Simulation summary

| formula | space group | system | theory | remark | result | observed |
|---|---|---|---|---|---|---|
| Ag3Pd3Sn2 | P-6m2 | - | DFT-PBEsol | - | atomic volume 16.8 Å³ per atom | - |
| AgCoP | F-43m | - | hybrid DFT (HSE06) | - | E_f 0.06 eV per atom | - |
| MoNbRhTa | P4mm | - | PET-OMat-S (machine-learned potential) | without LO-TO splitting | maximum zone-center phonon frequency (no LO-TO splitting) 246 1/cm | - |
| Au7Pt | Fm-3m | - | DFT-PBEsol | - | E_f 0.01 eV per atom | - |
| TaNiSi | F-43m | +1% biaxial strain in the (001) plane | TM | - | density of states within about 0.2 eV of the Fermi energy 0.710 states/eV per atom; average Fermi velocity 3.889 10⁵ m/s; strain energy per atom 2.532 meV/atom; avg. in-plane stress (+ = tension) 3.047 GPa | - |
| GaAlO3 | R3m | at 2 GPa | rev-vdW-DF2 | - | lowest zone-center optical phonon frequency (negative if imaginary) 128.7 1/cm; κph ∥ c at room temperature 6.670 W m⁻¹ K⁻¹ | - |
| AgPt2Zr | P4/mmm | - | DFT-PBEsol | - | atomic volume 16.8 Å³ per atom | - |
| Ba3O9Sc4 | R-3m | - | DFT (LDA) | - | E_f -3.85 eV per atom | - |
| Cd5MgS4Te2 | Cm | - | WC | - | E_f -0.64 eV per atom | - |
| AgInSSe | R-3m | lattice parameters set to YAgSSe values | DFT (r2SCAN) | - | density of states within about 0.2 eV of the Fermi energy 0.233 states/eV per atom | - |
| AlPdSi2Sr | I-4m2 | - | DFT-PBEsol | - | elastic stiffness constant C33 190.3 GPa; elastic stiffness constant C44 66.39 GPa; ħω_p (directional average) 4.323 eV; basal-plane Drude plasma energy ħω_p 4.661 eV; c-axis Drude plasma frequency 3.553 eV; ρ × λ (directional average) 20.37 10⁻¹⁶ Ω m² | - |
| CsLaS2 | R3m | - | DFT (r2SCAN) | - | εs 12.2 | - |
| CaSe3 | Cmcm | - | DFT (r2SCAN) | - | maximum zone-centre vibrational frequency of the computational cell 279.8 1/cm | - |
| As2In7Sb5 | R3m | - | hybrid DFT (HSE06) | - | atomic volume 33.2 Å³ per atom | - |
| AgBaP | P63/mmc | - | hybrid DFT (HSE06) | - | unit-cell parameter a 4.505 Å; unit cell dimension c 8.921 Å; volumetric mass density 5.849 g/cm^3; ⟨dNN⟩ 2.876 Å | a = 4.496 Å (X-ray diffraction) |
| AlAs3In3Sb | Pm | - | PET-OMat-S (machine-learned potential) | - | bulk modulus K 47 GPa | - |